DFT results

When the Ni-Ag-Sn compound Ni3Ag3Sn2 (Pmm2) (-0.8% uniaxial strain along [001]) is calculated with PBE, the lattice constant a is 4.470 Å, the lattice constant b is 5.696 Å, the lattice constant c is 5.080 Å, the density is 9.463 g/cm³, the mean distance to the nearest neighbour is 2.692 Å and the shortest distance from Ni to its first shell of neighbours is 2.629 Å.
We ran PBEsol on Cd2InAl3O8 (cadmium indium aluminum oxide) (Cm) (+1.5% biaxial strain in the (001) plane) and found that its lattice constant a is 18.27 Å, its lattice constant b is 3.249 Å, its lattice constant c is 5.505 Å, its density is 5.621 g/cm³, its mean distance to the nearest neighbour is 1.955 Å and its shortest distance from In to its first shell of neighbours is 2.171 Å.
When La2FeAlO6 (P4/mmm) is calculated with PBE (remark: doubtful), the lattice constant a is 5.413 Å.
When ordered Ga0.4Al0.6As (I-4m2) is calculated with PBE, the lattice constant a is 4.063 Å, the lattice constant c is 28.63 Å, the density is 4.181 g/cm³, the mean distance to the nearest neighbour is 2.483 Å, the shortest distance from Ga to its first shell of neighbours is 2.491 Å and the longest distance from Ga to its first shell of neighbours is 2.491 Å.
When CrFeB8 (P2/m) (+1.2% biaxial strain in the (001) plane) is calculated with PBEsol, the lattice constant a is 4.637 Å, the lattice constant b is 2.958 Å, the lattice constant c is 5.337 Å, the density is 4.407 g/cm³, the mean distance to the nearest neighbour is 1.774 Å and the shortest distance from B to its first shell of neighbours is 1.702 Å.
When InAlGa3Sb5 (indium aluminum gallium antimonide) (Pm) (+1% uniaxial strain along [001]) is calculated with PBEsol, the lattice constant a is 7.559 Å, the lattice constant b is 4.407 Å, the lattice constant c is 18.28 Å, the density is 5.286 g/cm³, the mean distance to the nearest neighbour is 2.675 Å and the shortest distance from Sb to its first shell of neighbours is 2.658 Å.
We ran PBE on lead metasilicate (PbSiO3) (Pm-3m) and found that its lattice constant a is 3.747 Å, its density is 8.941 g/cm³ and its mean distance to the nearest neighbour is 2.029 Å. As measured, PbSiO3 (alamosite, P2/c) has a density of 6.5 g/cm³.
We ran PBE+D3(BJ) on In2Ga6Se5S3 (P3m1) (at 1.5 GPa) and found that its lattice constant a is 3.740 Å, its lattice constant c is 31.11 Å, its density is 5.019 g/cm³, its mean distance to the nearest neighbour is 2.461 Å, its shortest distance from In to its first shell of neighbours is 2.496 Å and its longest distance from In to its first shell of neighbours is 2.597 Å.
We ran PBEsol on CaMg2 (P63/mmc) (remark: doubtful: the k-mesh, or the interpolation on it, may be too coarse) and found that its lattice constant a is 6.228 Å and its lattice constant c is 9.861 Å. Experiment gives it a = 6.225, c = 10.18 Å (hexagonal, X-ray diffraction).
When orthorhombic barium titanate (+1% biaxial strain in the (100) plane) is calculated with PBEsol, the lattice constant a is 3.935 Å, the lattice constant b is 5.741 Å, the lattice constant c is 5.764 Å, the density is 5.948 g/cm³, the mean distance to the nearest neighbour is 2.063 Å and the shortest distance from O to its first shell of neighbours is 1.857 Å. As measured, BaTiO3 (Amm2) has a = 3.983, b = 5.675, c = 5.695 Å (diffraction, on the paper's own axes). As measured, unstrained BaTiO3 (phase not stated) has a density of 6.02 g/cm³ (with 0.45 wt% Fe2O3).
When ordered Ba0.75Sr0.25 (P6_3/mmc) is calculated with PBEsol, the lattice constant a is 8.622 Å, the lattice constant c is 7.093 Å, the density is 3.634 g/cm³ and the mean distance to the nearest neighbour is 4.310 Å.
When In3GaSe2S2 (R3m) (+1% biaxial strain in the (0001) plane) is calculated with PBE+D3(BJ), the lattice constant a is 3.920 Å, the lattice constant c is 48.21 Å, the density is 4.941 g/cm³, the mean distance to the nearest neighbour is 2.565 Å, the shortest distance from Ga to its first shell of neighbours is 2.451 Å and the longest distance from Ga to its first shell of neighbours is 2.629 Å.
When Ga6AlInP8 (Pm) (+0.8% uniaxial strain along [010]) is calculated with PBE, the lattice constant a is 6.791 Å, the lattice constant b is 3.965 Å, the lattice constant c is 13.04 Å, the density is 3.882 g/cm³, the mean distance to the nearest neighbour is 2.389 Å and the shortest distance from In to its first shell of neighbours is 2.509 Å.
We ran PBE+U on CaTi2Mn2O9 (calcium titanium manganese oxide) (Pmmn) and found that its lattice constant a is 3.798 Å, its lattice constant b is 14.31 Å and its lattice constant c is 6.431 Å.
We ran PBEsol on Ca3Mn2O7 (calcium manganese oxide) (Cmcm) (-1.2% biaxial strain in the (001) plane) and found that its lattice constant a is 18.72 Å, its lattice constant b is 5.259 Å, its lattice constant c is 5.260 Å, its density is 4.387 g/cm³, its mean distance to the nearest neighbour is 1.965 Å and its shortest distance from Mn to its first shell of neighbours is 1.859 Å. Measurements on Ca3Mn2O7 (Cmcm) find a = 19.37, b = 5.27, c = 5.27 Å (diffraction, on the paper's own axes).
When In3GaSe3S (P3m1) (-0.75% biaxial strain in the (0001) plane) is calculated with PBE+D3(BJ), the lattice constant a is 3.896 Å, the lattice constant c is 16.52 Å, the density is 5.222 g/cm³, the mean distance to the nearest neighbour is 2.579 Å, the shortest distance from S to its first shell of neighbours is 2.538 Å and the longest distance from S to its first shell of neighbours is 2.538 Å.
We ran PBEsol on magnesium diselenite (MgSe2O5) (C2/c) (-2.4% uniaxial strain along [001]) and found that its lattice constant a is 7.932 Å, its lattice constant b is 10.69 Å, its lattice constant c is 5.440 Å, its density is 4.174 g/cm³, its mean distance to the nearest neighbour is 1.758 Å and its shortest distance from Mg to its first shell of neighbours is 2.070 Å.
We ran r2SCAN on orthorhombic PdSn (+2% biaxial strain in the (100) plane) and found that its lattice constant a is 6.000 Å, its lattice constant b is 3.996 Å, its lattice constant c is 6.605 Å, its density is 9.442 g/cm³, its mean distance to the nearest neighbour is 2.671 Å and its shortest distance from Pd to its first shell of neighbours is 2.671 Å. When PdSn (oP8, Pnma) is measured, a = 6.13 Å (on the paper's own axes).
When InGaAl2Sb4 (indium gallium aluminum antimonide) (P3m1) is calculated with PBEsol, the lattice constant a is 4.404 Å, the lattice constant c is 14.50 Å, the density is 4.948 g/cm³, the mean distance to the nearest neighbour is 2.685 Å, the shortest distance from Sb to its first shell of neighbours is 2.652 Å and the longest distance from Sb to its first shell of neighbours is 2.815 Å.
When the Ta-V-Re compound TaVRe (Imma) (+2% uniaxial strain along [001]) is calculated with PBEsol, the lattice constant a is 4.987 Å, the lattice constant b is 5.112 Å, the lattice constant c is 7.255 Å, the density is 15.02 g/cm³, the mean distance to the nearest neighbour is 2.663 Å and the shortest distance from Re to its first shell of neighbours is 2.545 Å.
When V5Ga2As (vanadium gallium arsenide) (Pbam) is calculated with PBE, the lattice constant a is 5.194 Å, the lattice constant b is 9.900 Å and the lattice constant c is 4.359 Å.
When SnSi4CGe4 (R3m) is calculated with PBEsol, the lattice constant a is 3.834 Å, the lattice constant c is 47.78 Å, the density is 4.371 g/cm³, the mean distance to the nearest neighbour is 2.319 Å, the shortest distance from Si to its first shell of neighbours is 2.262 Å and the longest distance from Si to its first shell of neighbours is 2.397 Å.
When Rb2Hf2O5 (rubidium hafnium oxide) (P4/mmm) is calculated with PBE, the lattice constant a is 4.064 Å, the lattice constant c is 9.145 Å, the density is 6.685 g/cm³ and the mean distance to the nearest neighbour is 2.237 Å.
When the Co-Pd compound CoPd (R-3m) (+0.75% biaxial strain in the (10-10) plane) is calculated with PBEsol, the lattice constant a is 2.639 Å, the lattice constant c is 12.77 Å, the density is 10.62 g/cm³, the mean distance to the nearest neighbour is 2.621 Å, the shortest distance from Co to its first shell of neighbours is 2.621 Å and the longest distance from Co to its first shell of neighbours is 2.667 Å.
We ran PBE on the La-Ni-Ga compound La5Ni6Ga11 (Cmmm) and found that its lattice constant a is 13.72 Å, its lattice constant b is 14.08 Å and its lattice constant c is 4.241 Å.
We ran rev-vdW-DF2 on Sn4S2SeTe (Pm) (+1% biaxial strain in the (100) plane) and found that its lattice constant a is 4.546 Å, its lattice constant b is 4.202 Å, its lattice constant c is 11.72 Å, its density is 5.531 g/cm³, its mean distance to the nearest neighbour is 2.716 Å and its shortest distance from S to its first shell of neighbours is 2.618 Å.
When MgSnCSe (R3m) (-1.6% uniaxial strain along [11-20]) is calculated with PBEsol, the lattice constant a is 3.853 Å, the lattice constant c is 20.27 Å, the density is 4.526 g/cm³, the mean distance to the nearest neighbour is 2.244 Å, the shortest distance from Sn to its first shell of neighbours is 2.016 Å and the longest distance from Sn to its first shell of neighbours is 2.016 Å.
When KTi2TaO6 (potassium titanium tantalum oxide) (P4mm) (at 15 GPa) is calculated with PBE (remark: not the ground state), the lattice constant a is 3.851 Å, the lattice constant c is 7.846 Å, the density is 5.877 g/cm³, the mean distance to the nearest neighbour is 1.987 Å, the shortest distance from K to its first shell of neighbours is 2.654 Å and the longest distance from K to its first shell of neighbours is 2.727 Å.
When silica (SiO2) (C2) (at 5 GPa) is calculated with PBE, the lattice constant a is 7.384 Å, the lattice constant b is 11.87 Å, the lattice constant c is 4.822 Å, the density is 2.109 g/cm³, the mean distance to the nearest neighbour is 1.615 Å and the shortest distance from O to its first shell of neighbours is 1.596 Å. Experiment gives SiO2 (amorphous, fused quartz fiber) at ambient pressure a density of 2.2 g/cm³.
When the Pt-Au-Bi-Sn compound PtAu3Bi2Sn2 (P3m1) (at 2 GPa) is calculated with PBE, the lattice constant a is 4.425 Å, the lattice constant c is 11.32 Å, the density is 12.47 g/cm³, the mean distance to the nearest neighbour is 2.824 Å, the shortest distance from Bi to its first shell of neighbours is 2.870 Å and the longest distance from Bi to its first shell of neighbours is 2.991 Å.
We ran PBE on the Co-Ni-Al compound Co4NiAl5 (P4/m) (-2.4% biaxial strain in the (001) plane) and found that its lattice constant a is 6.264 Å, its lattice constant c is 2.960 Å, its density is 6.140 g/cm³, its mean distance to the nearest neighbour is 2.468 Å, its shortest distance from Al to its first shell of neighbours is 2.463 Å and its longest distance from Al to its first shell of neighbours is 2.960 Å.
We ran PBEsol on CrWN2 (chromium tungsten nitride) (P-6m2) (-0.5% biaxial strain in the (0001) plane) and found that its lattice constant a is 2.778 Å, its lattice constant c is 5.406 Å, its density is 12.13 g/cm³, its mean distance to the nearest neighbour is 2.083 Å, its shortest distance from Cr to its first shell of neighbours is 2.069 Å and its longest distance from Cr to its first shell of neighbours is 2.069 Å.